Simulation summary

Calculations on BiGaS [C2/m] (+0.5% biaxial strain in the (100) plane) with HSE06+D3 yield a longest distance from Bi to its first shell of neighbours of 2.973 Å and a strain normal to the (100) plane of -0.381 %.

Calculations on Re₃Ir [Pm3̄m] with DFT-HSE06 (remark: doubtful) yield a density of states within about 0.2 eV of the Fermi level of 0.502 states/eV per atom and a mean Fermi velocity of 7.747 10⁵ m/s.

As measured, WSe2 (P63/mmc) has a refractive index of 4.5. Calculations on 2H-WSe₂ [P6₃/mmc] with rev-vdW-DF2 yield an onset of strong absorption (10 per μm) of 1.822 eV, a reflectance at 589 nm of 44.19 %, a refractive index at 589 nm of 4.771, an extinction coefficient at 589 nm of 0.945, a refractive index at 193 nm of 1.651 and an extinction coefficient at 193 nm of 2.379.

With DFT-PBEsol, we obtain for Cu₇Ti₂ [Fmmm] a density of states within about 0.2 eV of the Fermi level of 0.689 states/eV per atom.

Calculations on Ti3TaC2N2 [R-3m] with SG4 yield a computed band gap of 0.0 eV.

When BaTiO3 (Pm-3m) is measured, the volume is 13.61 Å³/atom (diffraction). With DFT-PBEsol, we obtain for cubic BaTiO3 [Pm-3m] a volume of 13 Å³ per atom.

With DFT-r2SCAN, we obtain for Zn₃S₂Se [P4̄m2] a computed band gap of 2.3 eV.

In experiments on unstrained Mo2S3 (P21/m), the volume is 16.48 Å³/atom (diffraction). Calculations on Mo2S3 [P21/m] (+1.5% biaxial strain in the (001) plane) with DFT-PBEsol yield a volume of 16 Å³ per atom.

Calculations on MnFeSe2 [P-4m2] with r²SCAN+rVV10 yield a density of states within about 0.2 eV of the Fermi level of 0.474 states/eV per atom, a mean Fermi velocity of 3.642 10⁵ m/s, a spin polarisation near the Fermi level of 0.77 % and a largest spin moment on one atom of 2.792 μB.

With DFT-PBEsol, we obtain for MnLiCs₂H₆ [P3̄m1] a lattice constant a of 6.092 Å, a lattice constant c of 4.890 Å, a density of 3.526 g/cm³ and a mean distance to the nearest neighbour of 1.979 Å.

Calculations on SiGe [P4₃22] with rMS-RPBEl yield a formation energy of 0.0 eV per atom.

With DFT-HSE06, we obtain for NiNbTa [Fmmm] a volume of 15 Å³ per atom.

With DFT-PBEsol, we obtain for BaCoO2 [Cmme] (-1.5% biaxial strain in the (010) plane) a longest distance from Ba to its first shell of neighbours of 3.254 Å and a strain normal to the (010) plane of 1.024 %.

Calculations on AuIrCa [Imma] with DFT-r2SCAN yield a density of states within about 0.2 eV of the Fermi level of 0.741 states/eV per atom.

Calculations on Ti₂PbBaO₆ [Amm2] with DFT-r2SCAN yield a volume of 13 Å³ per atom.

With DFT-PBEsol, we obtain for AgCo₃Al [R3m] a net magnetic moment of 0.8 μB per atom.